Calculated properties

r2SCAN gives Hf3CoNiSi3 [Cmc21] a calculated band gap of 0.00 eV.
PBEsol gives the W2Mo(001) surface [I4/mmm] (14.2 Å film) an E_surf of 4.34 J m-2.
PBEsol gives substitutional W on the Mo site (W_Mo) in Sr2ZnMoO6 [I4/m] (1 in 4) a substitutional energy of -1.04 eV.
LDA predicts that BiSb3Se2Te4 [Cm] (remark: doubtful: it includes the strain energy of another functional's geometry) has an E_form of -0.20 eV atom⁻¹.
LDA predicts that neutral As on the Ga site (As_Ga) in gallium arsenide (32-atom cell) has a calculated electronic gap between occupied and empty levels of 0.152 eV.
PBEsol gives KFe2As2 [I4/mmm] a net magnetic moment μ of 0.29 μB per atom.
PBE0@PBE predicts that the ordered Ca2Si0.5Ge0.5(101) surface [P4/mmm] (4.1 Å film) has an IP of 3.28 eV.
LDA gives neutral Y on the Ag site (Y_Ag) in Cs2AgYF6 [Fm-3m] (40-atom cell) a mean outward relaxation of the nearest neighbours around the defect of -0.145 Å and a largest host-atom relaxation distance of 0.173 Å.
MACE-MPA-0 (machine-learned potential) predicts that yttrium pyrogermanate [C2/m] has a mean atomic volume of 14.5 A^3/atom. In experiments on Y2Ge2O7 (P41212), the volume is 13.02 Å³/atom (diffraction).
PBEsol gives the CsCl-type HfCo(110) surface (11.0 Å film) (remark: not the ground state) a work function φ of 4.03 eV.
LDA predicts that the monoclinic hafnium oxide(001) surface (10.6 Å film) has an IP of 7.55 eV.
AM05 gives Ag substituting for Mg (site 1 of 2) in MgZnTe2 [Cm] (25% Ag) a calculated maximum gap around the Fermi energy of 1.306 eV and a calculated electronic gap between occupied and empty levels of 0.000 eV.
AM05+U predicts that alpha-chromia has a largest local spin magnetic moment μ_spin of 2.977 μ_B. As measured, Cr2O3 (R-3c) has an ordered moment of 2.76 μB (corundum, for Cr, extrapolated to 0 K).
PET-MAD-S 1.6 (machine-learned potential) gives substitutional W on the Ti site (W_Ti) in Hf3TiAl2C2 [P3m1] (1 in 4) a substitutional energy of 1.01 eV.
r2SCAN predicts that MnSeO4 [Cmcm] has a calculated band gap of 1.12 eV.
LDA gives the ordered Ga0.5Al0.5N(100) surface [P-4m2] (14.1 Å film) an E_vac − E_CBM of 3.87 eV.
PBE predicts that Li4Zn4AsP3 [P-43m] has a lattice parameter a of 5.802 Å.
AM05 gives ordered NbAs0.25P0.75 [Pmm2] a mean density of states in a window of roughly ±0.4 eV centred on EF of 0.280 states/eV per atom.
PBE predicts that the titanium dioxide-II(001) surface (9.9 Å film) has a calculated direct gap Eg,dir of 2.554 eV. When bulk TiO2 (anatase, I41/amd) is measured, the smallest direct gap is 3.5 eV.
SCAN gives the (110) surface of SrB6 [Pm-3m] (5.9 Å film) (remark: doubtful: it includes the strain energy of another functional's geometry) an E_surf of 3.01 J m-2.
r2SCAN gives substitutional Zr on the Ta site (Zr_Ta) (site 1 of 3) in TiTa3C3 [R3m] (1 in 12) a substitutional energy of -0.35 eV.
PBEsol gives Mo substituting for W in NbWC [P3m1] (1 in 9) a lattice parameter a of 3.080 Å, a c-axis lattice parameter of 4.755 Å, an average bond length at the dopant site (3 nearest neighbors) of 2.115 Å and a relative change in volume per atom of 0.001 %.
PBEsol gives the ordered TaAs0.5P0.5(100) surface [Imm2] (8.4 Å film) a work function φ of 4.80 eV.
PBE+D3(BJ) gives BiSbSeTe2 [P2_1/m] a lattice parameter a of 7.357 Å, a b-axis lattice constant of 4.243 Å, a c-axis lattice parameter of 10.15 Å and an angle between the a and c axes of the conventional cell of 103.9 deg.
optB88-vdW gives a neutral O vacancy (V_O) (site 1 of 2) in ScGe2NbO8 [I-4] (24-atom cell, from the pure elements) (remark: doubtful: it includes the strain energy of another functional's geometry) an E_form of 3.62 eV.
PBE+D3(BJ) gives substitutional Sc on the Ti site (Sc_Ti) in 1T-titanium diselenide (under -3.6% of biaxial strain in the (0001) plane, 1 in 9) a substitutional energy of -0.17 eV.
PBE gives the (100) surface of monoclinic AlNbO4 [C2/m] (11.7 Å film) an E_vac − E_CBM of 4.29 eV.
SCAN predicts that inverse Heusler Mn2CoAl has a largest local spin magnetic moment μ_spin of 3.462 μ_B.
PBEsol gives the (010) surface of Pt2GeSi [P21/m] (7.3 Å film) an E_surf of 1.52 J m-2.
PBEsol predicts that TaWGe2Si2 [Amm2] has a lattice parameter a of 4.646 Å, a b-axis lattice constant of 4.647 Å, a c-axis lattice parameter of 8.146 Å, a density ρ of 10.69 g cm⁻³, a nearest-neighbor distance averaged over all atoms of 2.670 Å and a closest atom–atom distance of 2.663 Å.
r2SCAN gives neutral As on the P site (As_P) (site 1 of 4) in Ga4AlP4As [Cm] (30-atom cell, from the pure elements) an E_form of 0.19 eV.
PBE gives the (010) surface of CoCuAl2 [Pmc21] (5.1 Å film) a calculated band gap of 0.00 eV.